Simulation summary

r2SCAN predicts that CuInBi (P63mc) (remark: without LO-TO splitting) has a highest zone-center phonon frequency of 151 cm-1.

r2SCAN predicts that tetragonal La2AgCu (P4/mmm) (remark: without LO-TO splitting) has a highest zone-center phonon frequency of 108 cm-1.

rVV10 predicts that trigonal In2ZrF6 (P-3m1) (biaxially strained by -2.4% in the (0001) plane) (remark: without LO-TO splitting) has a highest zone-center phonon frequency of 549 cm-1.

PBEsol predicts that monoclinic BeHgZn3S3Te2 (Cm) (remark: without LO-TO splitting) has a highest zone-center phonon frequency of 480 cm-1.

PBEsol predicts that hexagonal W4AlC2As (P-6m2) (remark: without LO-TO splitting) has a highest zone-center phonon frequency of 641 cm-1.

optB88-vdW predicts that CuZn5 (R32) (remark: without LO-TO splitting) has a highest zone-center phonon frequency of 298 cm-1.

PBEsol gives rhombohedral RbIF6 (R-3) (remark: without LO-TO splitting) a highest zone-center phonon frequency of 558 cm-1.

PET-OMAD-S+D3(BJ) (machine-learned potential) predicts that orthorhombic CdHg2Se2Te (Cmc2_1) (remark: without LO-TO splitting) has a highest zone-center phonon frequency of 195 cm-1.

PET-OMAD-S (machine-learned potential) predicts that Sc4AlN5 (Immm) (remark: without LO-TO splitting) has a highest zone-center phonon frequency of 696 cm-1.

PET-MAD-S 1.6 (machine-learned potential) gives Si3Ge2Sn (I-4m2) (remark: without LO-TO splitting) a highest zone-center phonon frequency of 459 cm-1.

PBEsol gives monoclinic Ti10CdIn (C2/m) (-1% uniaxial strain parallel to [100]) (remark: without LO-TO splitting) a highest zone-center phonon frequency of 259 cm-1.

PET-MAD-S 1.6 (machine-learned potential) predicts that trigonal ordered Ga0.5In0.5As0.5Sb0.5 (P3m1) (biaxially strained by +1.5% in the (11-20) plane) (remark: without LO-TO splitting) has a highest zone-center phonon frequency of 254 cm-1.

PBEsol gives tetragonal ordered K1.5Rb0.5S (P-4m2) (under 0.5 GPa pressure) (remark: without LO-TO splitting) a highest zone-center phonon frequency of 190 cm-1.

LDA gives cubic CuZnIn (F-43m) (using the PtZnIn cell parameters) (remark: without LO-TO splitting) a highest zone-center phonon frequency of 157 cm-1.

PBEsol gives tetragonal Ti2Rh (I4/mmm) (biaxially strained by +0.5% in the (100) plane) (remark: without LO-TO splitting) a highest zone-center phonon frequency of 343 cm-1.

When Si (Fd-3m) at ambient pressure is measured, the highest zone-centre phonon is 521 cm⁻¹ (at room temperature, by Raman spectroscopy). PBEsol predicts that Si (C2/m) (at 2 GPa) (remark: without LO-TO splitting) has a highest zone-center phonon frequency of 544 cm-1.

r2SCAN predicts that Ti6N (P-31m) (+1.5% biaxial strain in the (0001) plane, other dimensions held) (remark: without LO-TO splitting) has a highest zone-center phonon frequency of 536 cm-1.

SevenNet-l3i5 (machine-learned potential) gives hexagonal LaNi2Ag3 (P6/mmm) (remark: without LO-TO splitting) a highest zone-center phonon frequency of 239 cm-1.

GFN1-xTB (tight binding) gives rhombohedral ordered AlP0.8As0.2 (R3m) (remark: without LO-TO splitting) a highest zone-center phonon frequency of 428 cm-1.

PET-OMat-S+D3(BJ) (machine-learned potential) predicts that orthorhombic CdBe2S2Se (C222) (remark: without LO-TO splitting) has a highest zone-center phonon frequency of 583 cm-1.

r2SCAN predicts that orthorhombic ordered Hf0.5Zr0.5Ni2B2 (Cmmm) (shear strain of +1.2% between the [001] and [010] directions) (remark: without LO-TO splitting) has a highest zone-center phonon frequency of 692 cm-1.

PET-MAD-S 1.6 (machine-learned potential) predicts that orthorhombic Al5Sb3Te3 (Pmm2) (remark: without LO-TO splitting) has a highest zone-center phonon frequency of 349 cm-1.

PET-MAD-S 1.6 (machine-learned potential) predicts that tetragonal SrMgPtGe2 (I-4m2) (biaxially strained by +2.25% in the (001) plane) (remark: without LO-TO splitting) has a highest zone-center phonon frequency of 280 cm-1.

SG4 gives cubic MgLaScIn (F-43m) (remark: without LO-TO splitting) a highest zone-center phonon frequency of 215 cm-1.

Experiment gives unstrained ZnMoO4 (P2/c) a highest zone-centre phonon of 878 cm⁻¹ (powder, FT-Raman). LC-ωPBE gives ZnMoO4 (P2/c) (-1.5% uniaxial strain along [001]) (remark: without LO-TO splitting) a highest zone-center phonon frequency of 967 cm-1.

r2SCAN gives orthorhombic HgP2 (Pna2_1) (remark: without LO-TO splitting) a highest zone-center phonon frequency of 463 cm-1.

PBEsol predicts that rhombohedral RbTaO3 (R-3) (using the KTaO3 cell parameters) (remark: without LO-TO splitting) has a highest zone-center phonon frequency of 796 cm-1.

r2SCAN+D3(BJ)-ATM predicts that Cs3RbSe2 (P-4m2) (at 0.5 GPa) (remark: without LO-TO splitting) has a highest zone-center phonon frequency of 113 cm-1.

PET-OMAD-S (machine-learned potential) predicts that tetragonal NbAg4 (I4/m) (biaxially strained by -2% in the (001) plane) (remark: without LO-TO splitting) has a highest zone-center phonon frequency of 192 cm-1.

SevenNet-l3i5 (machine-learned potential) predicts that orthorhombic ZrV2C2 (Immm) (remark: without LO-TO splitting) has a highest zone-center phonon frequency of 669 cm-1.

r2SCAN predicts that orthorhombic MnFeInGa (Pmmm) (biaxially strained by -2% in the (010) plane) (remark: without LO-TO splitting) has a highest zone-center phonon frequency of 236 cm-1.

HSE06 gives tetragonal BaAg2O2 (I4_1/amd) (remark: without LO-TO splitting) a highest zone-center phonon frequency of 518 cm-1.